DFT results

Formula; Symmetry; Case; Method; Volume per atom [Å³/atom]; lab value
As₄Se₃ (tetraarsenic triselenide); R3̄m, No. 166; -0.75% [11̄00] uniaxial strain; r²SCAN+D3(BJ); 23; -
NiTi; P2₁/m, No. 11; -; DFT (r2SCAN); 14; volume = 13.73 Å³/atom (diffraction)
MoSi₄V; C2/m, No. 12; -; PET-OMAD-S (machine-learned potential); 13; -
In₃Te₄; R3̄m, No. 166; -; DFT (LDA); 30; -
TiCoGe; P-62m; -1.2% uniaxial strain along [11-20]; PET-OMat-S (machine-learned potential); 14; -
F₃RbTa; Pm3̄m, No. 221; -; hybrid DFT (HSE06); 16; -
AsMo₂P; Imm2, No. 44; -; DFT (PBEsol); 15; -
BrNaO₆Ra₂; Fm3̄m, No. 225; -; PET-MAD-S 1.6 (machine-learned potential); 14; -
Hf4CuC2S; P-6m2; -; hybrid DFT (HSE06); 15; -
GaSSeTl; C2/m, No. 12; -; r²SCAN+rVV10; 25; -
Cl₃IInNaRb₂; Pm, No. 6; -; hybrid DFT (HSE06); 37; -
Ba₃Br₂N₄Sr; P1, No. 1; -; DFT (r2SCAN); 24; -